{"compound": "BrFrI2Na2", "space_group": "Cm", "method": "DFT (PBEsol)", "volume per atom [Å³ per atom]": 37.5}
{"compound": "Ca-La-Rh-Ni compound CaLaRhNi", "space_group": "Amm2", "method": "WC", "remark": "doubtful: it includes the strain energy of another functional's geometry", "formation energy [eV per atom]": -0.37}
{"compound": "AsNbS", "space_group": "Immm", "system": "under uniaxial strain of +3% in the [001] direction", "method": "TM", "N(E) within ~0.2 eV of EF [states/eV per atom]": 0.762, "energy difference ΔE with respect to the unstrained lattice [meV atom⁻¹]": 7.012, "uniaxial stress σ (positive in tension) [GPa]": 4.439}
{"compound": "Pd-Au compound PdAu", "space_group": "R-3m", "expt.": "PdAu (alloy, Fm-3m): resistivity 23.53 μΩ cm (293 K, recommended value from a critical evaluation of measurements)", "method": "DFT (PBEsol)", "phonon-limited basal-plane resistivity at room temperature [uOhm cm]": 3.942, "ρc (phonon-limited, 300 K) [uOhm cm]": 3.266, "λ": 0.139, "300 K electron mean free path [nm]": 33.36}
{"compound": "Sr3P2 (strontium phosphide)", "space_group": "P-3m1", "method": "DFT (PBEsol)", "Hill shear modulus [GPa]": 18.70, "VRH-averaged elastic modulus E [GPa]": 48.35, "elastic stiffness c11 [GPa]": 74.87, "elastic stiffness c12 [GPa]": 34.46, "elastic stiffness c13 [GPa]": 32.57}
{"compound": "rock salt zirconium nitride", "system": "biaxial ε∥ = -1.6%, (111) plane", "method": "MACE-MPA-0 (machine-learned potential)", "energy difference ΔE with respect to the unstrained lattice [meV atom⁻¹]": 7.966, "avg. in-plane stress (+ = tension) [GPa]": -6.626}
{"compound": "Br3ClK2O2Os", "space_group": "Fmm2", "method": "MS0", "remark": "doubtful", "directional harmonic mean hole mass ⟨1/mh*⟩⁻¹ [m0]": 2.244}
{"compound": "Hf2ZrVN4 (hafnium zirconium vanadium nitride)", "space_group": "Pmmm", "method": "r2SCAN meta-GGA", "volume per atom [Å³ per atom]": 11.3}
{"compound": "Ni-Au-In compound Ni2AuIn3", "space_group": "Cmmm", "method": "MACE-MPA-0 (machine-learned potential)", "lowest zone-center optical phonon frequency (negative if imaginary) [cm^-1]": 50.73}
{"compound": "Ti3ZnC2 (titanium zinc carbide)", "space_group": "P6_3/mmc", "method": "PET-MAD-S 1.6 (machine-learned potential)", "remark": "without LO-TO splitting", "maximum zone-center phonon frequency (no LO-TO splitting) [cm^-1]": 641}
{"compound": "WNb2Si2", "space_group": "P4/mbm", "method": "DFT (PBEsol)", "volume per atom [Å³ per atom]": 15.1}
{"compound": "Cl2CsCu2I", "space_group": "P2_1/m", "method": "DFT (PBEsol)", "lowest zone-center optical phonon frequency (negative if imaginary) [cm^-1]": 31.18, "average ε∞": 3.849, "long-wavelength index of refraction (isotropic average)": 1.962}
{"compound": "CaLa2SnN (calcium lanthanum tin nitride)", "space_group": "P4/mmm", "method": "revTPSS", "N(E) within ~0.2 eV of EF [states/eV per atom]": 0.456}
{"compound": "L10 NiFe", "space_group": "P4/mmm", "expt.": "Fe0.5Ni0.5 (alloy, Fm-3m): saturation moment per atom 1.69 μB (experimental value quoted from Swartzendruber et al.)", "method": "optPBE-vdW", "net magnetic moment μ [μ_B/atom]": 1.62}
{"compound": "Y-Pt-Zn compound YPt2Zn", "space_group": "P4/mmm", "method": "PET-OMat-S (machine-learned potential)", "Hill shear modulus [GPa]": 26.05, "VRH-averaged elastic modulus E [GPa]": 73.04, "elastic stiffness c11 [GPa]": 147.3, "elastic stiffness c12 [GPa]": 100.2, "elastic stiffness c13 [GPa]": 113.8, "elastic stiffness c33 [GPa]": 177.7}
{"compound": "Cr-Ir compound CrIr3", "space_group": "Pm-3m", "method": "GW (G0W0 from PBEsol)", "N(E) within ~0.2 eV of EF [states/eV per atom]": 0.704, "degree of spin polarisation around EF [%]": 56.84}
{"compound": "Au-Co compound Au4Co3", "space_group": "I4/mmm", "method": "r2SCAN meta-GGA", "remark": "doubtful: it relaxed to a cell whose proportions differ from the given one's by over 8%", "volume per atom [Å³ per atom]": 14.9}
{"compound": "La2PtGe3 (lanthanum platinum germanide)", "space_group": "Imm2", "method": "DFT (PBEsol)", "formation energy [eV per atom]": -0.96}
{"compound": "Sn5C3 (tin carbide)", "space_group": "I-42m", "method": "DFT (PBEsol)", "lowest zone-center optical phonon frequency (negative if imaginary) [cm^-1]": 76.30}
{"compound": "MoW2B6", "space_group": "R-3m", "method": "DFT (PBEsol)", "remark": "doubtful: the cells may differ in a second way, such as a distortion that only some of them made, so their differences needn't come from the stated change", "maximum phonon frequency at Γ (simulation cell) [cm^-1]": 883.4}
{"compound": "Ru-Pt compound Ru3Pt", "space_group": "Pm-3m", "method": "PET-OMAD-S (machine-learned potential)", "Hill shear modulus [GPa]": 201.5, "VRH-averaged elastic modulus E [GPa]": 496.7, "maximum phonon frequency at Γ (simulation cell) [cm^-1]": 182.8, "ΔE_mix vs. Fm-3m Pt and Fm-3m Ru [meV atom⁻¹]": -0.101, "ν (Hill average)": 0.232, "polycrystalline longitudinal elastic wave velocity vl [km s⁻¹]": 6.189}
{"compound": "MoNb5N6 (molybdenum niobium nitride)", "space_group": "P-62m", "method": "PET-OMat-S (machine-learned potential)", "elastic stiffness c44 [GPa]": 192.4, "ν (Hill average)": 0.271, "polycrystalline longitudinal elastic wave velocity vl [km s⁻¹]": 8.260, "polycrystalline transverse sound velocity [km s⁻¹]": 4.628, "Debye temperature (elastic) [K]": 694.6}
{"compound": "Ni3Sb (nickel antimonide)", "space_group": "Pm-3m", "expt.": "Ni3Sb (δ, Pmmn): formation enthalpy -75.3 kJ/mol", "method": "RPA@r²SCAN", "formation energy [eV per atom]": -0.14}
{"compound": "AsMgNaO4", "space_group": "I-4", "method": "DFT-LDA", "volume per atom [Å³ per atom]": 14.6}